UMn2 (Fd-3m): calculated and measured properties

Density
- calculated, r2SCAN: 11.81 g/cm³
- experiment: 12.57 g/cm³ (C15)

Volume
- calculated, r2SCAN: 16.3 Å³/atom
- calculated, SevenNet-l3i5 (machine-learned potential): 14.64 Å³/atom
- experiment: 15.28 Å³/atom (diffraction)
- experiment: 15.23 Å³/atom (diffraction)
- experiment: 15.31 Å³/atom (diffraction)

Band gap
- calculated, r2SCAN: 0.00 eV
- calculated, LDA: 0.00 eV
- experiment: 0 eV (MgCu2 type, metallic, no gap)